Calculated properties

formula & space group & system & method & remark & result & expt. \\
\hline
AlBiLaO₆Sc & R3 & same cell size and shape as ScLaBiFeO₆ & GGA-PBEsol & - & computed band-gap energy 2.9 eV & - \\
Hf₂N₂S & P6₃/mmc & - & GGA-PBE & - & direction-averaged hole mass mh (harmonic mean) 0.435 m_e & - \\
MnNi & R3̄m & same cell size and shape as MoNi & GGA-PBEsol & - & net magnetization 2.0 μB per atom & - \\
L12 MnPt₃ & Pm3̄m & - & r2SCAN meta-GGA & - & net magnetization 1.2 μB per atom & net moment 1.01 μB/atom (give or take 0.08, on a bulk sample) \\
AuO₂Sb & P3m1 & - & GGA-PBEsol & doubtful & average electron effective mass 0.88 m_e & - \\
Al2PSb & R3m & +1.2% shear strain between [1-100] and [11-20] & SevenNet-l3i5+D3(BJ) (machine-learned potential) & - & strain energy per atom 0.324 meV atom⁻¹; shear stress τ 0.356 GPa & - \\
ordered Al₀.₅Ga₀.₅N & P3m1 & - & MACE-MPA-0+D3(BJ) (machine-learned potential) & - & elastic constant C44 91.73 GPa; νH 0.251; empirically estimated Vickers hardness 16.13 GPa; longitudinal wave speed cL in a polycrystal 8.240 km/s; shear sound speed (polycrystalline) 4.754 km/s; Debye temperature (elastic) 707.5 K & - \\
Ta3NbN4 & Pmm2 & - & GGA-PBE & - & electronic density of states near the Fermi level (within about 0.4 eV) 0.167 states/eV per atom & - \\
Ge₂NbO₈Y & I4̄ & uniaxial strain ∥ [100]: +2%, transverse dimensions constant & GGA-PBEsol & - & computed lowest direct band-gap energy E_dir 2.829 eV & - \\
BaTaS3 & P63/mmc & - & PET-OMat-S (machine-learned potential) & - & volume per atom 24 Å3/atom & volume 23.31 Å³/atom (diffraction) \\
AlBN₂ & R3m & (0001) biaxial strain, ε = +1% & GW (G0W0@PBE) & - & computed lowest direct band-gap energy E_dir 5.534 eV & - \\
Ca₂Ga₃Pb₃ & P4̄m2 & - & PET-MAD-S 1.6 (machine-learned potential) & without LO-TO splitting & maximum zone-center phonon frequency (no LO-TO splitting) 185 cm⁻¹ & - \\
BaHfO₆SrZr & F4̄3m & - & GGA-PBEsol & - & formation energy -3.4 eV atom⁻¹ & - \\
CTiZr₂ & P6₃/mmc & - & GGA-PBEsol & - & electronic density of states near the Fermi level (within about 0.2 eV) 0.626 states/eV per atom & - \\
ordered Sc₀.₅In₀.₅N & C2/m & -2.25% biaxial (001) strain at constant perpendicular cell length & DFT-LDA & - & computed band-gap energy 1.3 eV & - \\
ordered Mg₀.₅Hg₀.₅S & R3m & [112̄0] axis strained uniaxially by -0.8% & PBE+D3 & - & computed band-gap energy 0.9 eV & - \\
MgPd & Pm3̄m & same cell size and shape as MgAg & GGA-PBEsol & - & electronic density of states near the Fermi level (within about 0.2 eV) 0.482 states/eV per atom & - \\
Nb5Ge3 & I4/mcm & +1% biaxial strain in the (001) plane & MACE-MPA-0 (machine-learned potential) & - & strain energy per atom 3.586 meV atom⁻¹; direction-averaged in-plane stress σip (positive for tension) 3.342 GPa & - \\
AlIn₂P₃ & P3̄m1 & P3̄m1 chemical order, 17% hetero-pairs & GGA-PBE & - & formation energy -0.1 eV atom⁻¹ & - \\
Mo₃P & I4̄2m & - & r2SCAN meta-GGA & - & electronic density of states near the Fermi level (within about 0.4 eV) 0.663 states/eV per atom & - \\
CoRuSi₄ & P4/mmm & - & SevenNet-0 (machine-learned potential) & - & elastic constant C11 136.9 GPa; elastic constant C12 166.0 GPa; elastic constant C13 162.6 GPa; elastic constant C33 256.8 GPa; elastic constant C44 37.04 GPa & - \\
TiVO4 & I-4m2 & started as F222 & r2SCAN meta-GGA & doubtful: it includes the strain energy of another functional's geometry & E − E(I4̄m2) 0.01 meV atom⁻¹ & - \\
HfSSe & P3̄m1 & (0001) biaxial strain, ε = +3% & optB88-vdW & - & volume per atom 25 Å3/atom & - \\
MoSeTe & - & sheet & GGA-PBEsol & doubtful & electron affinity χ 4.2 eV & - \\
Sn2CGe & R3m & +2.25% biaxial strain in the (0001) plane & r2SCAN meta-GGA & - & electronic density of states near the Fermi level (within about 0.2 eV) 0.139 states/eV per atom & - \\
FeO₆Ti₂Zn & P1 & - & r2SCAN meta-GGA & - & max. atomic spin moment ms 3.640 Bohr magnetons & - \\
B₃InN₄ & C2/m & - & optB88-vdW & - & electronic density of states near the Fermi level (within about 0.4 eV) 0.108 states/eV per atom & - \\
ordered Ge₀.₇₅Si₀.₂₅O₂ & Cmmm & +1.5% biaxial (100) strain at constant perpendicular cell length & r2SCAN meta-GGA & - & computed lowest direct band-gap energy E_dir 2.652 eV & - \\
Cl₄MnNi & - & sheet, same cell size and shape as CdNiCl₄ & r2SCAN+rVV10 & - & max. atomic spin moment ms 4.449 Bohr magnetons & - \\
CdO₃Sn & C2/m & - & PBE+D3 & - & computed band-gap energy 0.3 eV & CdO3Sn (Pnma): band gap 3.0 eV (powder) \\
SnTe₄Zr & P4̄m2 & - & GGA-PBE & - & electronic density of states near the Fermi level (within about 0.2 eV) 0.564 states/eV per atom & - \\
SeSnTe & R3m & - & rev-vdW-DF2 & - & computed band-gap energy 0.0 eV & - \\